Computed values

## Pd2PtAuZn (Cmcm)
r2SCAN results
volume: 15.1 Å³/atom

## C7H6Cl4N2O2 (Cc)
LDA results
volume: 12.0 Å³/atom
experimental value: volume = 13.28 Å³/atom (295 K, diffraction)

## CoSi2 (C2/m)
r2SCAN results
volume: 12.4 Å³/atom
experimental value: CoSi2 (Fm-3m): volume = 12.87 Å³/atom (diffraction)

## Zr4SSe6Te (Cm)
rev-vdW-DF2 results
volume: 25.7 Å³/atom

## NdCu2GeP (I4mm)
PBEsol results
volume: 16.0 Å³/atom

## SnGeIn4Se8 (R3m)
r2SCAN-L results
volume: 28.3 Å³/atom

## In5BP6 (C2/m), under an applied pressure of 15 GPa
PBEsol results
volume: 16.5 Å³/atom

## Ge3Si2C (Cm), biaxial ε∥ = -2%, (001) plane
r2SCAN results
volume: 17.1 Å³/atom

## Mo16AgAu (C2/m), +1.6% axial strain in the [100] direction
EAM (force field) results
volume: 16.0 Å³/atom

## C6H8N10O10 (P-1), biaxial ε∥ = +1.6%, (010) plane
rVV10 results
volume: 10.1 Å³/atom
experimental value: unstrained C6H8N10O10 (P-1): volume = 10.11 Å³/atom (173 K, diffraction)

## ScAl4N5 (Immm), biaxial ε∥ = -2.4%, (001) plane
MACE-MPA-0 (machine-learned potential) results
volume: 8.8 Å³/atom

## Ge2N2O (Cmc2_1)
PET-MAD-S 1.6 (machine-learned potential) results
volume: 13.7 Å³/atom
experimental value: volume = 13.68 Å³/atom (diffraction)

## GaAl4P4As (I-4)
r2SCAN results
volume: 20.9 Å³/atom

## LaHfBiO6 (P312)
MACE-MPA-0 (machine-learned potential) results
volume: 15.4 Å³/atom

## Co4Ni4N (I4/mmm), +2.4% axial strain in the [001] direction
SevenNet-l3i5 (machine-learned potential) results
volume: 10.5 Å³/atom

## Pb2CdNSb (P4/mmm)
LDA results
volume: 22.5 Å³/atom